Simulation summary

Rb3Cu3As2 (space group R-3m) by hybrid DFT (HSE06) => calculated least direct gap 2.09 eV
HfO2: the (−111) surface of monoclinic HfO2 with 3 F, 1 O and 2 H added, structure cb5dfe by PBEsol => energy from the start -3.43 eV
L10 TiRh by DFT (r2SCAN) (remark: the magnetic order is undecided) => largest atomic moment 0.28 μB, magnetisation 0.00 T, size of the spin polarisation at Fermi level 0.0 %, lead of parallel spins over the best other order -2 meV per magnetic atom
Be9Te6Se2Br2 (space group P-4m2) by r²SCAN+rVV10 => density 4.72 g/cm³, energy above competing phases 38 meV/atom, cohesive energy 3.70 eV/atom
tetragonal SrPt$_{2}$Sb$_{2}$ (space group P4/nmm, No. 129) by DFT (r2SCAN) => volume 23.4 Å³/atom
Heusler Co2TiSn (space group Fm-3m) by DFT (r2SCAN) => largest atomic moment 1.25 μB, magnetisation 0.42 T, size of the spin polarisation at Fermi level 100 %, lead of parallel spins over the best other order 123 meV per magnetic atom; vs observed: ordered moment 1.03 μB (for Co, Moment per Co), saturation moment per atom 0.4875 μB (L2_1 full Heusler)
PbSe2 (space group I4/mcm), (213) surface by r²SCAN+rVV10 => surface energy 0.47 J/m2
orthorhombic Y$_{5}$IrPt$_{2}$As$_{2}$ (space group Cmcm, No. 63) by r²SCAN+rVV10 => volume 22.9 Å³/atom
trigonal Li$_{4}$TeI$_{2}$ (space group P$\bar{3}$m1, No. 164) by a fit to the RPA's screening (on r²SCAN's bands) => inverse range of the screening 1.11 Å⁻¹
trigonal GaAlWO$_{6}$ (space group P312, No. 149) by r²SCAN+rVV10 => formation energy -2.54 eV/atom
hexagonal WReB$_{4}$ (space group P$\bar{6}$m2, No. 187) by DFT (r2SCAN) => formation energy -0.40 eV/atom
rhombohedral cadmium phosphate (space group R$\bar{3}$m, No. 166) by DFT (r2SCAN) => volume 11.1 Å³/atom; vs observed: Cd3(PO4)2 (Cmce): volume 12.59 Å³/atom (diffraction)